| Formula | Space group | System | expt. | Theory | Remark | Result |
|---|---|---|---|---|---|---|
| dipotassium hexafluoronickelate | Fm-3m | - | formation enthalpy = -2.261 eV per atom (at 298 K, by solution calorimetry) | DFT-PBE | - | energy of formation -2.23 eV per atom |
| WGeSi | I4mm | Mo substituting for W, 1 of 9 replaced | - | DFT-PBE | - | substitution energy -0.58 eV |
| gold trisulfide | Fdd2 | (010)-oriented surface, thickness t = 10.6 Å | - | DFT-PBEsol | - | ionization potential 5.21 eV |
| Ga3Te4 | I41/amd | Sn substituting for Ga (6-fold site), 1 in 12 | - | PET-MAD-S 1.6 (machine-learned potential) | - | substitution energy 0.32 eV |
| InScN2 | P3m1 | (11-20)-oriented surface, thickness t = 3.5 Å | - | DFT-PBEsol | - | mean distance to the nearest neighbour 2.019 Å; distance between the film's outermost nuclei 2.089 Å; shortest distance between two atoms 1.996 Å |
| MnCu2 | P-3m1 | (0001) surface, 6.2 Å film | - | MACE-MPA-0 (machine-learned potential) | - | surface energy 1.36 J/m² |
| ZnSc2O4 spinel | - | - | - | r2SCAN+D3(BJ) | - | hole mass (harmonic mean over directions) 1.003 m_e; shear modulus (Hill average) 80.32 GPa; Young's modulus (Hill average) 207.9 GPa; elastic constant C11 250.6 GPa; elastic constant C12 127.3 GPa; elastic constant C44 95.87 GPa |
| GeSiCSn | R3m | (11-20) surface, 5.7 Å film | - | DFT-PBEsol | doubtful: it includes the strain energy of another functional's geometry | surface energy 1.22 J/m² |
| HfMoP | P-62m | - | - | DFT-PBEsol | - | volume 15.3 Å³ per atom |
| ScGaAl2N4 | Pm | Zn substituting for Ga, 1 of 4 replaced | - | DFT-PBEsol | doubtful: the cell isn't fully relaxed | substitution energy 2.64 eV |
| Cu4OS | P-43m | (110)-oriented surface, thickness t = 9.6 Å | - | PBE+U+D3(BJ) | - | ionization potential 5.40 eV |
| fcc elemental ruthenium | - | neutral Ru interstitial, relative to the pure elements, supercell of 27 atoms | - | GFN1-xTB (tight binding) | - | defect formation energy 6.83 eV |
| WMo2S3Se3 | Cm | - | - | PBE+D3(BJ) | doubtful | mean electron mass 0.59 electron masses |
| trinickel tellurate | R3 | N substituting for O (site 2 of 2), 1 of 24 replaced | - | DFT-r2SCAN | not the ground state | net spin moment of the cell 23 μB; largest spin moment on one atom 1.646 μB |
| B3PN2 | Cmc21 | - | - | DFT-PBE | - | hole mass (harmonic mean over directions) 0.721 m_e; shear modulus (Hill average) 251.4 GPa; Young's modulus (Hill average) 572.5 GPa; highest zone-centre vibration of the computed cell 971.6 cm⁻¹; energy of mixing from BN and BP in the P63mc structure 392.7 meV/atom; Poisson's ratio (Hill average) 0.139 |
| Sb4Se3Te3 | P-1 | P substituting for Se (6-fold site), 1 of 9 replaced | - | r2SCAN+rVV10 | doubtful: it includes the strain energy of another functional's geometry | substitution energy 1.20 eV |